Computed values

At the HSE12s level, ordered Mg₀.₂₅Zn₀.₇₅O (1 1 0) (Cmcm) (11.0-Å-thick slab) shows a computed E_g of 3.56 eV. As measured, Mg0.25Zn0.75O (alloy, P63mc) has a band gap of 3.83 eV (film, optical absorption).
According to HSE06, WRu₅ (101̄0) (P6̄2m) (12.2-Å-thick slab) has a computed E_g of 0.00 eV.
According to HSE06, a film with its surfaces parallel to the (001) planes of Pd₈Al (approximately 8 Å thick, with Si on the outermost Al sites) has a computed E_g of 0.00 eV.
According to rMS-RPBEl, orthorhombic PtSi has a computed E_g of 0.00 eV. As measured, PtSi (Pnma) has a band gap of 0 eV (B31, a metal, no gap).
According to HSE06, Ca₂W₂N₅ (1 1 0) (C2/m) (14.0-Å-thick slab) has a computed E_g of 0.36 eV.
According to r2SCAN, LaNiGa₃ (1 0 0) (I4̄m2) (4.2-Å-thick slab) has a computed E_g of 0.00 eV.
According to HLE16, a film with its surfaces parallel to the (001) planes of CaO₂ (approximately 14 Å thick, with Sr on the outermost Ca sites) has a computed E_g of 2.63 eV.
At the optPBE-vdW level, PuOsB₄ (Cmmm) (remark: not the ground state) shows a computed E_g of 0.00 eV.
At the r2SCAN level, In8Al2AsPSb8 (C222) shows a computed E_g of 0.32 eV.
At the HSE06 level, the (11-20) surface of HgSnS (P3m1) (3.9 Å film) shows a computed E_g of 1.89 eV.
According to HSE06, the (10-11) surface of Pt3Te2 (R32) (14.1 Å film) has a computed E_g of 0.00 eV.
According to PBEsol, Be₂HgZn₃S₆ (1 0 0) (C2) (5.6-Å-thick slab) has a computed E_g of 2.12 eV.
At the WC level, Sc6CuAuAl4 (I4/mmm) shows a computed E_g of 0.00 eV.
According to HSE06, MgCd₂Se₃ (P3̄m1) has a computed E_g of 1.02 eV.
At the HSE06 level, Cd₂SnO₄ (Pbam) shows a computed E_g of 2.08 eV.
At the r2SCAN level, the (10-11) surface of Li2ZrF6 (P-31m) (6.3 Å film) shows a computed E_g of 7.40 eV.
At the PBEsol+DMFT level, BaVSn₂F₈ (1 1 0) (P1̄) (10.4-Å-thick slab) shows a computed E_g of 2.17 eV.
At the HSE06 level, rocksalt InSe shows a computed E_g of 0.00 eV. In experiments on InSe (hexagonal), the band gap is 1.32 eV (30 K).
At the PBEsol+DMFT level, Fe₂CoNi₅ (Cmmm) shows a computed E_g of 0.00 eV.
According to PBEsol, YbNi2Sn (Pm-3m) has a computed E_g of 0.00 eV.
According to GW (G0W0@r2SCAN), NaHClBr (0 1 0) (Cm) (4.4-Å-thick slab) (remark: doubtful) has a computed E_g of 8.99 eV.
According to MVS, La₂OS₂ (0 1 0) (Cmc2₁) (7.6-Å-thick slab) has a computed E_g of 2.68 eV.
According to PBEsol+DMFT, MnPdGa₂ (1 1 0) (P4/mmm) (5.9-Å-thick slab) has a computed E_g of 0.00 eV.
At the r2SCAN level, ScAg₅ (F4̄3m) shows a computed E_g of 0.00 eV.
At the HSEsol level, CaZnP (C2/m) shows a computed E_g of 1.08 eV.
According to HSE06, the (010) surface of Sc3GaN4 (C2/m) (7.8 Å film) has a computed E_g of 1.77 eV.
At the HSE06 level, MgSnO₂ (Pmm2) shows a computed E_g of 1.79 eV.
At the HISS level, MoCu (1 1 0) (P4/mmm) (7.2-Å-thick slab) shows a computed E_g of 0.00 eV.
According to HISS, Ga₅AlN₃As₃ (P31m) has a computed E_g of 0.00 eV.
At the HSE06 level, Ir₈Co (1 0 0) (I4/mmm) (12.1-Å-thick slab) shows a computed E_g of 0.00 eV.
At the r2SCAN level, HfGe₂ (1 0 0) (Cmcm) (3.8-Å-thick slab) shows a computed E_g of 0.00 eV. Experiment gives bulk HfGe2 (Cmcm) a band gap of 0 eV (a metal, no gap).
According to HSE06, Nb4Co4SiGe3 (P-43m) has a computed E_g of 1.67 eV.